CaP$_2$Si(102) surface (P4$_1$2$_1$2, #92), top layer P, then 3 Ca (out of Ca$_3$Si), CaSi (out of Ca$_3$Si) and P, from the bulk band edges / DFT (r2SCAN) / ionization potential: 4.69 eV
β-lithium metatitanate(001) surface (C2/c, #15), top layer half a plane of Li, then 3 O / DFT (r2SCAN) / surface energy γ: 1.04 J/m^2
BiAuOTe (P4/nmm), (001) surface, ending in half a plane of Au over Te, from the bulk band edges / hybrid DFT (HSE06) / ionization potential: 5.27 eV
ordered CaZr$_{0.5}$Ti$_{0.5}$GeO$_5$(110) surface (P-1, #2), top layer O, then O, O, O and Ca$_2$ZrTiGe$_2$O$_2$ / DFT (r2SCAN) / offset of occupied surface levels above the VB edge: 0.56 eV / directionally averaged tensile surface stress: 1.9 N/m
cubic boron nitride, Mg at the B position next to Mg at the B position / DFT (r2SCAN) / lowest energy found at a separation of 3.61 Å relative to the nearest-neighbor pair (charge state -2): -0.28 eV
monoclinic KNiGa2(PO4)3·2H2O(110) slab (C2/c, monoclinic), terminated by O over H, a half layer of O and P, from the bulk band edges / r²SCAN+U / E$_{vac}$ − E$_{CBM}$: 3.08 eV
manganese antimonate(10-12) surface (P-31m, #162), top layer O, then Sb, from the bulk band edges / r²SCAN+U / ionization potential: 7.27 eV
Sr$_3$TiRuO$_7$ (strontium titanium ruthenium oxide) (I4mm, #107), (101) slab, top layer half a plane of O, then TiO, O and Sr / DFT (r2SCAN) / electron work function: 3.60 eV
CsScCl$_3$ (cesium scandium chloride) (P6$_3$/mmc, #194), (21-30) slab, top layer half a plane of Cl, then Cl (out of CsCl), Cs (out of CsCl), half a plane of Cl and 2 Sc / r²SCAN+rVV10 / electron work function: 1.95 eV
ordered Mg$_{0.25}$Cd$_{0.5}$Zn$_{0.25}$O (Imma, #74), H interstitial / r²SCAN with HSE06 band edges / donor level (0/+) above E$_v$: 1.92 eV / donor ionization energy (0/+): 0.01 eV
TaS$_5$ (tantalum sulfide) (P2$_1$/m, #11), (001) slab, top layer 2 S, then S / r²SCAN+rVV10 / electron work function: 4.94 eV
wadsleyite (magnesium orthosilicate), (001) slab, top layer half a plane of Mg$_2$O$_8$, then Mg / DFT (r2SCAN) / outward relaxation of surface Mg atoms relative to the slab center: -0.21 Å
6H-zinc selenide(10-10) surface (P6$_3$mc, #186), top layer ZnSe, then ZnSe, from the bulk band edges / DFT (r2SCAN) / E$_{vac}$ − E$_{CBM}$: 4.30 eV [experiment: ZnSe (cubic, F-43m): electron affinity 4.09 eV]
Sc-V-Pt-Sn compound ScVPt$_2$Sn$_2$ (Pmn2$_1$, #31), (001) slab, top layer Pt, then ScVSn$_2$ / DFT (r2SCAN) / mean specific surface energy: 1.65 J/m^2 / mean tensile surface stress τ (in-plane average): 0.9 N/m
calcium cyanamide (R-3m, #166), Si at the N position / r²SCAN with HSE06 band edges (remark: further charges may be stable) / transition level (+/3+) above E$_v$: 1.47 eV / transition level (+/3+) below E$_c$: 3.35 eV / acceptor ionization energy (−/0): 2.94 eV / acceptor level (−/0) below E$_c$: 1.88 eV
LaRh$_2$Ge$_2$ (lanthanum rhodium germanide) (I4/mmm, #139), La vacancy ($\mathrm{V_{La}}$) diffusion, path: the easiest / r²SCAN on a learned potential's paths / activation barrier for hopping: 3.29 eV
CrTi2O5 (P-1) / r²SCAN+U / average volume per atom: 10.6 A^3/atom [experiment: CrTi2O5 (C2/c): volume 10.37 Å³/atom (diffraction)]
BaYCuSe$_3$ (barium yttrium copper selenide) (Cmcm, #63), (010) slab, top layer Ba, then 2 Se / r²SCAN+rVV10 / offset of occupied surface levels above the VB edge: 0.16 eV / directionally averaged tensile surface stress: -0.6 N/m
Rh$_2$B (rhodium boride) (Pnma, #62), neutral B-site vacancy, in the boron-rich limit / DFT (r2SCAN) / formation enthalpy: 1.76 eV
K$_4$Na$_2$O$_{15}$Si$_6$ (C2/c, #15), O-site vacancy, 8f lattice site located at 0.14, 0.11, 0.62 / r²SCAN with HSE06 band edges (remark: further charges may be stable) / transition level (0/2+) above E$_v$: 3.05 eV / transition level (0/2+) below E$_c$: 2.94 eV
Hf$_3$NbS$_8$ (hafnium niobium sulfide) (R-3m, #166) / r²SCAN+rVV10 / Φ$_{monolayer}$: 5.53 eV / net magnetic moment of the monolayer: 1 μB per formula unit / layer thickness d (between outermost atomic centres): 2.92 Å / strain ε of the layer when freed from the bulk: 0.0 % / stacking period per layer in the parent crystal: 5.99 Å / d$_{min}$ (interlayer, atom to atom): 3.68 Å
6H-ZnS (P63mc), P on S's site, site 2b at 1/3 2/3 0.29 / hybrid DFT (HSE06) (remark: further charges may be stable) / double donor level (+/2+) above E$_v$: 0.03 eV / double donor level (+/2+) below E$_c$: 3.36 eV / donor level (0/+) above E$_v$: 0.55 eV / donor ionization energy (0/+): 2.84 eV / acceptor ionization energy (−/0): 0.86 eV / acceptor level (−/0) below E$_c$: 2.53 eV [experiment: ZnS (phase not stated): defect level above the valence band 550 meV (for P, acceptor)]
Fe-Co-Al compound Fe$_4$CoAl$_2$ (R-3m, #166), neutral Al-site vacancy, in the aluminum-rich limit / DFT (r2SCAN) (remark: ends as Co on Al's site beside a vacancy of Co) / formation enthalpy: 2.15 eV
NdP (Fm-3m), (111) surface, ending in half a plane of P over Nd / DFT (r2SCAN) / electron work function: 5.12 eV
Rb3MnH5 (I4/mcm), (110) surface, ending in Rb2H2 over Rb, from the bulk band edges / hybrid DFT (HSE06) / E$_{vac}$ − E$_{CBM}$: 0.67 eV
β-silicon nitride, C at the N position next to Si on the N site / hybrid DFT (HSE06) (remark: the host may rearrange around C_N–Si_N(+2)) / pair binding energy for $\mathrm{C_{N}}^{+}$ + $\mathrm{Si_{N}}^{+}$ -> ($\mathrm{C_{N}}$-$\mathrm{Si_{N}}$)$^{2+}$ (energy cost of separating the pair): 0.95 eV
zinc phosphorus trisulfide (C2/m, #12), Br at the S position, 8j site at (0.25, 0.33, 0.25) / hybrid DFT (HSE06) / transition level (−/+) above E$_v$: 1.80 eV / transition level (−/+) below E$_c$: 1.38 eV
Ba$_2$NiReO$_6$ (barium nickel rhenium oxide) (Fm-3m, #225) / DFT (r2SCAN) / d$_{NN}$(Re–O): 1.93 Å / d$_{NN}$(Ni–O): 2.10 Å / d$_{NN}$(Ba–O): 2.85 Å
YWN3 (P21/m), Y on W's site / DD-RSH-CAM / double donor level (+/2+) above E$_v$: 1.26 eV / double donor level (+/2+) below E$_c$: 1.50 eV / transition level (2−/+) above E$_v$: 1.57 eV / transition level (2−/+) below E$_c$: 1.19 eV / triple acceptor level (3−/2−) above E$_v$: 1.60 eV / triple acceptor level (3−/2−) below E$_c$: 1.17 eV
Na2NbO2(AsO4) (C2/c), (100) surface, ending in half a plane of Na over O / DFT (r2SCAN) / surface energy γ: 0.51 J/m^2
(Al$_x$Lu$_{1-x}$)$_2$O$_3$ (x = 0.979) (R-3c, #167), random alloy / hybrid DFT (HSE06) / computed band gap with SOC: 7.55 eV / computed band gap bowing parameter: 8.41 eV / bowing parameter with spin-orbit coupling: 24.95 eV
barium disilicate (Pnma, #62), H interstitial, at the chemical potential limit most favorable to the defect / r²SCAN with HSE06 band edges / formation energy ΔE$_f$ with the Fermi level at the center of the bandgap: 1.05 eV